Simulation summary

compound & space group & system & observed & method & remark & result \\
\hline
Au2ZnGeTe4 & I-4 & - & - & vdW-DF-cx & - & volume 30.1 Å³/atom \\
Al2Ga4N4PSb & Cm & - & - & HSE & - & volume 14.6 Å³/atom \\
K2CaSn2S4 (potassium calcium tin sulfide) & C2/m & +1.2% biaxial strain in the (100) plane & - & HSE & - & calculated smallest direct gap 1.662 eV \\
Mg3BN3 (magnesium boron nitride) & P4/mmm & +2.4% uniaxial strain along [110] & unstrained Mg3BN3 (P63/mmc): volume = 12.46 Å³/atom (diffraction) & r²SCAN & - & volume 10.7 Å³/atom \\
ordered Ba0.5Sr0.5F & R-3m & -1.5% biaxial strain in the (0001) plane & - & BLYP & - & calculated band gap 0.00 eV \\
AuK5O2Se & P4/mmm & - & - & r²SCAN & without LO-TO splitting & highest zone-center phonon 606 cm-1 \\
CuHg2GaTe4 (copper mercury gallium telluride) & Cm & - & - & GGA-PBEsol & without LO-TO splitting & highest zone-center phonon 196 cm-1 \\
AlClBr2 & P1 & - & - & r2SCAN+D3(BJ) & - & lowest optical phonon at the zone centre (negative if imaginary) 76.44 cm⁻¹ \\
ScPO4 (scandium phosphate) & P21/c & - & ScPO4 (tetragonal, I41/amd): density = 3.7 g/cm³ & r²SCAN & - & density 4.188 g/cm³; mean distance to the nearest neighbour 1.735 Å; lattice constant a 5.171 Å; lattice constant b 4.458 Å; lattice constant c 5.054 Å; β of the conventional cell 107.8 ° \\
Pb4CdTe5 (lead cadmium telluride) & I4/mmm & - & - & GFN1-xTB (tight binding) & - & lowest optical phonon at the zone centre (negative if imaginary) 20.09 cm⁻¹ \\
C4CsN3 & P-1 & - & - & r²SCAN & - & electron effective mass 4.09 m_e \\
Mn2InGe (manganese indium germanide) & I4mm & - & - & r²SCAN & - & density of states within about 0.2 eV of the Fermi level 0.455 states/eV per atom; mean Fermi velocity 6.318 10⁵ m/s; spin polarisation near the Fermi level -10.58 %; largest spin moment on one atom 3.757 μB \\
Br6GePbTl2 & R3 & - & - & SevenNet-l3i5 (machine-learned potential) & - & volume 41.1 Å³/atom \\
ordered Sc0.25Ga0.25Al0.5N & Pm & at 4 GPa & - & r²SCAN & - & calculated band gap 3.57 eV \\
Co-Cu-Pt compound CoCuPt8 & Cmmm & - & - & WC & doubtful: it includes the strain energy of another functional's geometry & formation energy -0.01 eV/atom \\
RuRhGaGe & F-43m & on the lattice of RuCoGaGe & - & GGA-PBEsol & - & density of states within about 0.2 eV of the Fermi level 0.257 states/eV per atom; mean Fermi velocity 4.093 10⁵ m/s; Drude plasma energy (mean over directions) 4.419 eV; resistivity times mean free path, ρλ (mean over directions) 19.36 10⁻¹⁶ Ω m² \\